Calculated properties

[DFT-PBEsol] (110) RuPt3 surface (P4/mmm), 9.7 Å thick film (remark: doubtful): near-Fermi-level density of states (DOS, window half-width ≈ 0.2 eV) = 1.292 states/eV per atom
[DFT-PBEsol] Zr3GaO (Cmcm), (100) surface, 6.9 Å film: near-Fermi-level density of states (DOS, window half-width ≈ 0.2 eV) = 0.763 states/eV per atom
[r2SCAN+SOC] (10-10) Pd6Sb2P surface (P-62m), 6.0 Å thick film: near-Fermi-level density of states (DOS, window half-width ≈ 0.2 eV) = 0.339 states/eV per atom
[DFT (r2SCAN)] (001) CrCu8 surface (I4/mmm), 5.4 Å thick film (remark: doubtful): near-Fermi-level density of states (DOS, window half-width ≈ 0.2 eV) = 0.388 states/eV per atom
[DFT (r2SCAN)] Fe2AlB2 (P4/mbm): near-Fermi-level density of states (DOS, window half-width ≈ 0.2 eV) = 0.112 states/eV per atom, electron spin polarization in an energy window around EF = 81.05 %, maximum site-projected spin moment = 1.604 Bohr magnetons [lab value: Fe2AlB2 (Cmmm): ordered moment 1.22 μB (for Fe, 5 K, SQUID saturation magnetization per Fe atom)]
[vdW-DF3-opt1] NbRh3 (Pm-3m): near-Fermi-level density of states (DOS, window half-width ≈ 0.2 eV) = 0.574 states/eV per atom, Fermi velocity averaged over the Fermi surface = 5.208 10⁵ m/s
[DFT-PBEsol] GdIr2Si2 (I4/mmm), (100) surface, 4.0 Å film (remark: not the ground state): near-Fermi-level density of states (DOS, window half-width ≈ 0.2 eV) = 0.785 states/eV per atom, electron spin polarization in an energy window around EF = -8.17 %, maximum site-projected spin moment = 6.942 Bohr magnetons
[DFT (r2SCAN)] Ca2Ir2In, (100) slab, about 10 Å thick, orientation given in the ordered crystal's axes, with yttrium in place of the outermost calcium: near-Fermi-level density of states (DOS, window half-width ≈ 0.2 eV) = 0.479 states/eV per atom
[r2SCAN+rVV10] Ta5Mo4Ni (P4/mmm): near-Fermi-level density of states (DOS, window half-width ≈ 0.2 eV) = 0.727 states/eV per atom
[DFT (r2SCAN)] (010) TiW2NbO8 surface (Cmm2), 6.9 Å thick film: near-Fermi-level density of states (DOS, window half-width ≈ 0.2 eV) = 0.451 states/eV per atom
[HISS+SOC] Hf2ZnIn, (110) film, about 8 Å thick, with Al for the outermost In: near-Fermi-level density of states (DOS, window half-width ≈ 0.2 eV) = 0.728 states/eV per atom
[DFT (r2SCAN)] VGeSb (P4/nmm): near-Fermi-level density of states (DOS, window half-width ≈ 0.2 eV) = 0.269 states/eV per atom
[DFT-PBEsol] WMo2Ge4Si2 (Fmm2), (010) surface, 12.1 Å film: near-Fermi-level density of states (DOS, window half-width ≈ 0.2 eV) = 0.596 states/eV per atom
[BEEF-vdW] (010) MgHf5N6 surface (C2/m), 14.2 Å thick film: near-Fermi-level density of states (DOS, window half-width ≈ 0.2 eV) = 0.365 states/eV per atom
[DFT (r2SCAN)] (110) CrCo2Ge surface (Fm-3m), 6.0 Å thick film: near-Fermi-level density of states (DOS, window half-width ≈ 0.2 eV) = 0.868 states/eV per atom, electron spin polarization in an energy window around EF = 46.88 %, maximum site-projected spin moment = 3.053 Bohr magnetons
[BEEF-vdW] (100) Pd4BiAs3 surface (Imm2), 9.7 Å thick film: near-Fermi-level density of states (DOS, window half-width ≈ 0.2 eV) = 0.378 states/eV per atom